[LDA] Pb4ZnSeTe4 in R3m (remark: doubtful: it includes the strain energy of another functional's geometry): ΔHf = -0.3 eV per atom
[LDA] ordered PbS0.5Se0.5, atomically thin sheet, biaxial in-plane strain ε = -0.8% (remark: doubtful): E_vac − E_CBM = 3.2 eV
[HSE03] HfSn3S6Se2 in P3m1, -1.5% biaxial strain in the (10-10) plane: computed direct gap Eg,dir = 1.438 eV
[r2SCAN+rVV10] ZrPt2S6 in C2/m: computed direct gap Eg,dir = 1.296 eV
[PBEsol] Os9O10 in P-1: lowest zone-centre optic mode frequency (negative when imaginary) = 59.81 cm-1
[LDA] Nb3WCN2 in Imm2 (remark: doubtful: it includes the strain energy of another functional's geometry): ΔHf = -0.9 eV per atom
[PBEsol] ZnO in P3m1, -2.4% [11-20] uniaxial strain: average electron effective mass = 0.12 m0; vs experiment: unstrained ZnO (P63mc): electron mass = 0.3 m_e
[PBEsol] Sc3Ir2Cd3 in P-62m: mean density of states in a window of roughly ±0.2 eV centred on EF = 0.677 states/eV per atom, Hill-averaged shear modulus GH = 43.03 GPa, aggregate Young's modulus Y (VRH) = 114.1 GPa, second-order elastic constant C11 = 171.0 GPa, second-order elastic constant C12 = 92.62 GPa, second-order elastic constant C13 = 74.53 GPa
[rev-vdW-DF2] SnW2O8 in P-3m1 (remark: doubtful): hole conductivity effective mass (directional harmonic mean) = 3.163 m0
[PBEsol] Cs2NaLi2Br5 in P1, -3% [100] uniaxial strain: a-axis lattice constant = 4.327 angstrom, cell parameter along the b axis = 8.156 angstrom, c = 10.11 angstrom, density ρ = 3.621 g cm⁻³, mean NN distance = 2.817 angstrom, minimum distance from Cs to its nearest neighbors = 3.495 angstrom
[PBEsol] Sc2Pt11AuIn2 in I4/mmm: mean density of states in a window of roughly ±0.4 eV centred on EF = 0.540 states/eV per atom
[LDA] In3GaAs2Sb2 in Fmm2, ε_biax = -0.75% in the (001) plane: E_strained − E_unstrained = 0.804 meV per atom, mean biaxial stress (tension positive) = -0.597 GPa
[r2SCAN] Hf3Rh2AuAl3 in P-62m: density ρ = 10.94 g cm⁻³, mean NN distance = 2.679 angstrom, a-axis lattice constant = 7.249 angstrom, c = 3.400 angstrom, average of the 6 shortest interatomic distances from the Au site = 2.603 angstrom
[r2SCAN] Lu6P2SbAs3 in Cm: ΔHf = -1.6 eV per atom
[LDA] K3Rb3H4F2 in C2 (remark: doubtful: it includes the strain energy of another functional's geometry): ΔHf = -1.3 eV per atom
[PET-OMat-S+D3(BJ) (machine-learned potential)] C5H9NO3S in P1, external pressure of 3 GPa: atomic volume = 8 Å³ per atom; vs experiment: C5H9NO3S (P1) at ambient pressure: volume = 9.70 Å³/atom (298 K, diffraction)